First-principles data

[PET-OMAD-S (machine-learned potential)] TaNbW2CN3 (space group P4mm): volume = 10.4 Å³/atom
[PBEsol] sphalerite zinc telluride: volume = 27.9 Å³/atom [experiment: volume = 28.22 Å³/atom (diffraction)]
[LAK] rock-salt SnTe (space group Fm-3m), neutral Cu interstitial, 32-atom cell, Sn-rich (remark: doubtful: it includes the strain energy of another functional's geometry): formation energy = 1.58 eV
[PBE] ScCoTe (space group F-43m): lattice constant a = 6.059 Å, density = 6.912 g/cm³, mean distance to the nearest neighbour = 2.624 Å, mean distance from Sc to its 4 nearest neighbours = 2.624 Å
[PBE] alpha-quartz GeO2 (space group P3221), (0001) surface, 5.7 Å film (remark: doubtful: it includes the strain energy of another functional's geometry): surface energy = 1.65 J/m2
[PBE+D3] ordered AlP0.4As0.6 (space group Cm), neutral arsenic monovacancy (site 1 of 3), calculated in a cell of 30 atoms: net spin moment of the cell = 1 μB, largest spin moment on one atom = 0.172 μB
[TPSS] ordered Hg0.5Zn0.5S (space group Cm): calculated widest gap near the Fermi level = 0.659 eV, calculated gap between filled and empty levels = 0.659 eV
[PBEsol+D3] BiSb3Se3Te3 (space group Cm), two-dimensional (2D) nanosheet, 2 layers thick (remark: doubtful): ionization potential = 5.31 eV
[LDA] ordered Ge0.5Si0.5O2(100) surface (space group Pmn2_1), film 5.6 angstroms in thickness: electron affinity = 5.62 eV
[PBE] GaAl4P5 (space group I-4), (100) surface, 13.0 Å film: electron affinity = 4.70 eV
[PBE] zinc aluminate spinel (space group Fd-3m), neutral oxygen monovacancy, calculated in a cell of 28 atoms: mean outward shift of the defect site's first shell of neighbours = -0.092 Å, largest shift of a host atom = 0.482 Å
[PBEsol] InGaAlP3(11-20) surface (space group P3m1), film 4.0 angstroms in thickness: ionization potential = 5.70 eV
[r²SCAN] δ3-molybdenum mononitride, neutral interstitial oxygen, calculated in a cell of 32 atoms: density of states within about 0.4 eV of the Fermi level = 0.398 states/eV per atom
[B3LYP] ordered Mg0.75Zn0.25O (space group Pm-3m), copper-on-magnesium substitution, site fraction 1/12 (remark: doubtful): calculated widest gap near the Fermi level = 3.005 eV
[HSEsol] rock-salt SrTe (space group Fm-3m), (110) surface, 7.0 Å film: ionization potential = 4.27 eV
[PBE] Ag4SO (space group P-43m): volume = 22.2 Å³/atom
[PBEsol] gamma-molybdenum monocarbide (space group P-6m2): formation energy = -0.22 eV/atom [experiment: formation enthalpy = -8.4 kJ/mol, or -0.0435 eV/atom (simple hexagonal, 298 K)]
[PBEsol] L10-ordered MnGa(110) surface, film 9.4 angstroms in thickness: density of states within about 0.2 eV of the Fermi level = 0.708 states/eV per atom, spin polarisation near the Fermi level = -4.57 %, largest spin moment on one atom = 2.932 μB
[HSE06] Y2ScGaN4 (space group R-3m): calculated widest gap near the Fermi level = 1.575 eV, calculated gap between filled and empty levels = 1.575 eV
[PBE] L12 LaPb3: density = 10.24 g/cm³, mean distance to the nearest neighbour = 3.520 Å, lattice constant a = 4.978 Å, mean distance from Pb to its 12 nearest neighbours = 3.520 Å [experiment: a = 4.905 Å]
[PBE] hexagonal Li3Sb (space group P63/mmc): volume = 19.7 Å³/atom [experiment: volume = 19.88 Å³/atom (diffraction)]
[PBE] Hf5ZrN6 (space group P-6m2), neutral Hf vacancy (site 3 of 3), 48-atom cell: density of states within about 0.4 eV of the Fermi level = 0.250 states/eV per atom
[SevenNet-l3i5 (machine-learned potential)] Ca4Zr4S7O5 (space group P1) (remark: doubtful: the cell and its end members may not have kept one structure): energy of mixing from CaZrO3 and CaZrS3 in the Pnma structure = 98.56 meV/atom
[PBE+D3(BJ)] IrBr3 (space group C2/m), sheet, 2 layers: cleavage energy = 0.27 J/m2
[r²SCAN] GaAlAsSb (space group Pmm2), tin-on-gallium substitution, site fraction 1/8: lattice constant a = 4.181 Å, lattice constant b = 4.265 Å, lattice constant c = 5.935 Å, mean distance from the doped site to its 4 nearest neighbours = 2.748 Å, change in volume per atom = 2.021 %
[PET-OMat-S (machine-learned potential)] Hg2ZnS3 (space group P3m1), neutral Zn vacancy, 24-atom cell, from the pure elements: formation energy = 3.44 eV
[LDA] MgSn(100) surface (space group Pmmn), film 10.6 angstroms in thickness: surface energy = 0.65 J/m2
[PBE] CdHgAsI(11-20) surface (space group R3m), film 4.6 angstroms in thickness: ionization potential = 5.53 eV
[PBE] ordered In2S2.5Se0.5 (space group C2): lowest optical phonon at the zone centre (negative if imaginary) = 53.80 cm⁻¹
[LDA] InAl2AsSb2(11-20) surface (space group P3m1), film 6.6 angstroms in thickness: calculated smallest direct gap = 0.334 eV
[HSE06] mercury(II) sulfide(10-10) surface (space group P6_3mc), film 3.7 angstroms in thickness: calculated smallest direct gap = 1.452 eV [experiment: bulk HgS (P3121): band gap = 2.0 eV (red form)]
[r2SCAN+SOC] C11b tungsten silicide(110) surface, film 20.4 angstroms in thickness: density of states within about 0.2 eV of the Fermi level = 0.266 states/eV per atom